PET-OMat-S (machine-learned potential) gives TaWMo2N4 in P3m1 a frequency of the lowest Γ-point optical mode (negative values denote imaginary frequencies) of 95.47 1/cm.
PBEsol gives Sn2PbSi in P-4m2 a frequency of the lowest Γ-point optical mode (negative values denote imaginary frequencies) of 31.08 1/cm.
PET-MAD-S 1.6 (machine-learned potential) gives B2AlP2As in P3m1 (+2.4% uniaxial strain along [0001]) a frequency of the lowest Γ-point optical mode (negative values denote imaginary frequencies) of 113.2 1/cm.
r²SCAN+rVV10 gives BSb in P-6m2 a frequency of the lowest Γ-point optical mode (negative values denote imaginary frequencies) of -129.7 1/cm.
PBEsol gives Cu2AgAl in Fm-3m a frequency of the lowest Γ-point optical mode (negative values denote imaginary frequencies) of 147.8 1/cm.
PBE predicts that Na2MoO4 in Fd-3m (+1.5% biaxial strain in the (111) plane, other dimensions held) has a frequency of the lowest Γ-point optical mode (negative values denote imaginary frequencies) of 102.2 1/cm, a one-third of the trace of the high-frequency dielectric tensor of 2.825, a static refractive index n(0) averaged over directions of 1.681 and a Δn (n_e − n_o) of 0.000. As measured, unstrained Na2MoO4 (Fd-3m) has a refractive index of 1.714 (powder, at 589 nm, grain immersion).
PBEsol gives B2NP in P3m1 (-1% uniaxial strain along [1-100]) a frequency of the lowest Γ-point optical mode (negative values denote imaginary frequencies) of 267.4 1/cm.
MACE-MPA-0 (machine-learned potential) predicts that ZrTaB2 in P4/mmm has a frequency of the lowest Γ-point optical mode (negative values denote imaginary frequencies) of 137.8 1/cm.